At the DFT-r2SCAN level, BaCaW2O8 (space group I-4m2) (on the lattice of BaSrW2O8) (remark: without LO-TO splitting) shows an ω_max(Γ) of 965 1/cm. At the DFT-r2SCAN level, MgZn2O3 (space group I-4m2, tetragonal) (-2% isotropic strain within the (001) plane) shows a lattice parameter a of 3.172 Å, a lattice constant c of 13.97 Å, a calculated density of 4.798 g/cm³, a mean nearest-neighbor separation of 1.963 Å, a distance from oxygen to the closest atom in its first coordination shell of 1.954 Å and a first-shell O bond distance (max.) of 1.976 Å. According to PBEsol+DMFT, ilmenite-type MnNiO3 (-2% isotropic strain within the (0001) plane) has a highest long-lived on-site d-electron moment in the paramagnetic (PM) phase of 2.920 Bohr magnetons and a largest instantaneous d-shell magnetic moment of 3.109 Bohr magnetons. At the DFT-PBEsol level, PdSeO4 (space group C2/c, monoclinic) (under uniaxial strain of +1.2% in the [100] direction) shows a first-shell O bond distance (max.) of 1.684 Å and an average strain perpendicular to the loading direction of -0.712 %. At the DFT-r2SCAN level, In2GaN3 (space group P-3m1) (+0.75% uniaxial strain along [0001]) shows a frequency of the lowest Γ-point optical mode (negative values denote imaginary frequencies) of 80.22 1/cm. According to DFT-PBEsol, ordered Mg0.25Cd0.5Zn0.25Se (space group R3m, rhombohedral) has a hole effective mass mh* harmonically averaged over directions of 0.244 m_e, a shear modulus (VRH average) of 17.10 GPa, a polycrystalline Young's modulus (Hill) of 46.30 GPa, a C11 of 79.63 GPa and a C12 of 40.50 GPa. According to DFT-PBEsol, AgNiP (space group F-43m) has an atomic volume of 14.6 Å3/atom. At the r²SCAN+SOC level, eta-AuSn4 (space group Ccce, orthorhombic) (under uniaxial strain of +0.8% in the [001] direction) shows an atomic volume of 25.5 Å3/atom. Experimentally, unstrained AuSn4 (Aea2) has a volume of 24.84 Å³/atom (diffraction). At the PET-OMat-S (machine-learned potential) level, Fe2CoPb (space group F-43m) shows a bulk modulus B0 of 116 GPa. At the PET-OMat-S (machine-learned potential) level, PbSnSSe (space group R3m, rhombohedral) (under biaxial strain of +2.4% in the (0001) plane, other dimensions fixed) shows a frequency of the lowest Γ-point optical mode (negative values denote imaginary frequencies) of -39.05 1/cm. At the DFT-HSE06 level, Ta2Ni4Al5Ge (space group I4/mmm) shows a computed bandgap of 0.00 eV. According to rVV10, CH2ClF (space group P21, monoclinic) (P = 4 GPa) (remark: without LO-TO splitting) has an ω_max(Γ) of 3171 1/cm. At the DFT-r2SCAN level, Nb3Si5As (space group C2, monoclinic) (with the lattice vectors of Nb3Ge5As) shows a density of states N(E) averaged over approximately EF ± 0.2 eV of 0.296 states/eV per atom. At the rVV10 level, ZrPtS3Te (space group P3m1, trigonal) shows a frequency of the lowest Γ-point optical mode (negative values denote imaginary frequencies) of 28.27 1/cm. According to DFT-r2SCAN, RuB (space group P-6m2, hexagonal) has a frequency of the lowest Γ-point optical mode (negative values denote imaginary frequencies) of 534.2 1/cm. According to DFT (LDA), NiAl (space group P3m1, trigonal) has a density of states N(E) averaged over approximately EF ± 0.2 eV of 0.580 states/eV per atom. At the Hartree-Fock level, Cd2Mg3S3Se2 (space group R3m) shows an atomic volume of 26.6 Å3/atom. At the PET-OMAD-S (machine-learned potential) level, K2PdH6 (space group Fm-3m, cubic) shows a heat of formation of -0.29 eV/atom. According to MACE-MPA-0 (machine-learned potential), ordered Mg0.25Cd0.75Se0.25S0.75 (space group Amm2, orthorhombic) has an atomic volume of 26.5 Å3/atom. At the WC level, ordered Mg0.25Cd0.75Te (space group Amm2, orthorhombic) shows an atomic volume of 34.3 Å3/atom. At the DFT-HSE06 level, Hf4AsSnN2 (space group P-6m2, hexagonal) (with the lattice vectors of Hf4AuSnN2) shows a computed bandgap of 0.00 eV. According to DD-r²SCANH, PbGe2Te3 (space group Cm) (-1% biaxial strain in the (001) plane) has a computed bandgap of 0.92 eV. At the DFT-r2SCAN level, MoCo (space group Pmma, orthorhombic) shows a calculated density of 10.17 g/cm³, a mean nearest-neighbor separation of 2.571 Å, a lattice parameter a of 4.231 Å, a cell parameter along the b axis of 2.616 Å, a lattice constant c of 4.568 Å and an avg. NN distance at the Co site (12 neighbors) of 2.608 Å. At the DFT (LDA) level, ilmenite-type MgGeO3 (space group R-3) shows an atomic volume of 9.5 Å3/atom. In the lab, it shows a volume of 9.67 Å³/atom (diffraction).